DFT results

When Al3AsSb2 (No. 115) is calculated with PBE, the lowest optical phonon at the zone centre (negative if imaginary) is 48.27 cm⁻¹.
When VSnS3Se (No. 156) (under +3.6% shear between [11-20] and [1-100]) is calculated with PBE+D3(BJ), the spin polarisation near the Fermi level is 88.05 %, the largest spin moment on one atom is 1.154 μB, the energy relative to the unstrained cell is 3.734 meV/atom and the shear stress is 1.561 GPa.
When TiSnS4 (No. 10) is calculated with rVV10, the lowest optical phonon at the zone centre (negative if imaginary) is -107.6 cm⁻¹.
When WAsBr (No. 187) (keeping the WPBr lattice) is calculated with rev-vdW-DF2, the mean distance to the nearest neighbour is 2.597 Å and the mean distance from the As site to its 3 nearest neighbours is 2.556 Å.
We ran PBE+D3(BJ) on VTaSe4 (No. 187) (spin-unpolarized) and found that its energy relative to the ferromagnetic start is 70.08 meV per V atom.
Experiment gives TaO2 (I41/a) a volume of 11.31 Å³/atom (diffraction). When rutile-type tantalum dioxide is calculated with PBE, the volume is 11.8 Å³/atom.
We ran PBE on La2Au2GeSn (No. 156) and found that its lattice constant a is 4.681 Å, its lattice constant c is 8.016 Å, its density is 9.421 g/cm³ and its mean distance to the nearest neighbour is 2.898 Å.
In the lab, unstrained SrTiO3 (Pm-3m) shows a smallest direct gap of 3.74 eV (photoelectrolysis quantum efficiency). When cubic strontium titanate (No. 221) (under uniaxial strain of +1.6% in the [111] direction) is calculated with PBEsol0, the computed smallest direct gap is 4.277 eV.
We ran r²SCAN on AlGaB4N6 (No. 6) (biaxial ε∥ = -3%, (001) plane) and found that its energy relative to the unstrained cell is 30.97 meV/atom and its mean in-plane stress, positive in tension is -22.84 GPa.
When NaLa2TaO6 (No. 14) is calculated with HSE06@PBE, the computed smallest direct gap is 6.295 eV.
When SnZnO2 (No. 6) is calculated with LDA, the computed smallest direct gap is 0.600 eV.
We ran PBE on Cu2CdSnO4 (No. 164) (under uniaxial strain of -3% in the [1-100] direction) and found that its density of states within about 0.2 eV of the Fermi level is 0.603 states/eV per atom and its largest spin moment on one atom is 0.000 μB.
Measurements on CdTe (P63mc) find a density of 5.9 g/cm³ (wurtzite, 300 K) and a = 4.57, c = 7.47 Å (wurtzite, 298 K). We ran PBEsol on hexagonal cadmium telluride (No. 186) and found that its density is 5.884 g/cm³, its mean distance to the nearest neighbour is 2.801 Å, its lattice constant a is 4.569 Å, its lattice constant c is 7.494 Å and its mean distance from the Te site to its 4 nearest neighbours is 2.802 Å.
When Sb2FeGaO6 (No. 146) (biaxial ε∥ = -3%, (0001) plane) is calculated with PBE, the computed band gap is 0.93 eV.
When RbZnCO3F (No. 187) is calculated with GW (G0W0 from PBE), the computed smallest direct gap is 3.054 eV.
When MgAg2In (No. 225) (under uniaxial strain of -4.5% in the [111] direction) is calculated with PBEsol, the volume is 17.8 Å³/atom.
We ran LDA on Hf2Nb2C3N (No. 160) and found that its volume is 11.2 Å³/atom.
We ran r2SCAN+D3(BJ) on zinc silicon nitride (ZnSiN2) (No. 187) and found that its density of states within about 0.2 eV of the Fermi level is 0.255 states/eV per atom and its mean Fermi velocity is 5.115 10⁵ m/s.
We ran PET-MAD-S 1.6 (machine-learned potential) on In3GaAsSb3 (No. 25) (under +3.6% shear between [100] and [010]) and found that its energy relative to the unstrained cell is 1.994 meV/atom and its shear stress is 0.566 GPa.
We ran PBE on Mg2TiGeO6 (No. 146) (biaxial ε∥ = -3%, (0001) plane) and found that its computed band gap is 3.51 eV.
When a 2D form of Bi2Te2O is calculated with HSE06@PBE, the computed smallest direct gap is 1.828 eV.
We ran r²SCAN on Pb2ZrTiO6 (Fm-3m) and found that its lattice constant a is 8.086 Å, its density is 8.159 g/cm³ and its mean distance to the nearest neighbour is 2.152 Å.
When Ga2AlSb3 (No. 156) is calculated with PBEsol, the density is 5.103 g/cm³, the mean distance to the nearest neighbour is 2.651 Å, the lattice constant a is 4.338 Å, the lattice constant c is 10.62 Å and the mean distance from the Sb site to its 4 nearest neighbours is 2.656 Å.
We ran GFN1-xTB (tight binding) on RuCo3Si8 (No. 166) (pressurized to 7.5 GPa) and found that its volume is 13.8 Å³/atom.